Simulation summary

BaCaOS (P63mc) / r2SCAN+D3(BJ)-ATM / mean atomic volume: 25.7 A^3/atom
Ru₂SiZr (Fm3̄m), at p = 6 GPa / GLLB-SC / calculated bandgap: 0.23 eV
Be₄CdTe₅ (I4̄m2) / GGA-PBEsol / compression modulus: 56 GPa
CoGeNiSi₃ (R3m) / GGA-PBEsol / compression modulus: 160 GPa
CuPY (P6̄2m) / HSE / mean density of states in a window of roughly ±0.2 eV centred on EF: 0.720 states/eV per atom
AlGaN₂ (R3m), biaxially strained by +1.6% in the (0001) plane / GGA-PBEsol / mean atomic volume: 11.2 A^3/atom
Ga₃InP₂Sb₂ (P4̄m2), -3% (001) biaxial strain, out-of-plane dimension fixed / DFT-LDA / calculated minimum vertical band gap: 0.298 eV
C₆Ge₂HfTi₃ (P3m1) / r²SCAN / volumetric mass density: 5.644 g/cc / mean nearest-neighbour distance: 2.026 angstrom / a-axis lattice constant: 3.343 angstrom / c-axis lattice parameter: 16.40 angstrom / average distance from the Ge site to its 4 nearest neighbors: 2.019 angstrom
CdInPSe (R3m) / r²SCAN / calculated bandgap: 0.94 eV
KNa₂O₃PS (Cm) / DFT-LDA / electron effective mass m*: 0.41 m_e
MoNi₂ (Cmcm) / DFT-LDA / mean density of states in a window of roughly ±0.2 eV centred on EF: 0.819 states/eV per atom
BeCdMg₂S₄ (R3m) / HSE / calculated bandgap: 3.26 eV
Tl3AsSe3 (R3m), at 1 GPa / OFR2 / mean atomic volume: 27.4 A^3/atom; vs experiment: Tl3AsSe3 (R3m) at ambient pressure: volume = 28.50 Å³/atom (diffraction)
N₄TiW₂Zr (Amm2), lattice fixed to that of TiNbW₂N₄ / AM05 / mean density of states in a window of roughly ±0.2 eV centred on EF: 0.186 states/eV per atom
C₂Ge₃Si₅ (R3m), at p = 6 GPa / HSE12s / calculated bandgap: 0.00 eV
As₈Ga₅In₃ (R3m), lattice fixed to that of In₃Ga₅P₈ / PBE0-1/3+SOC / calculated bandgap: 2.24 eV